Compound	System	Theory	Theoretical lowest direct band-gap energy E_dir [eV]	experiment
greenockite (cadmium sulfide)	under biaxial strain of +2% in the (10-10) plane, other dimensions fixed	HSE06@PBE	1.967	unstrained CdS (P63mc): band gap = 2.42 eV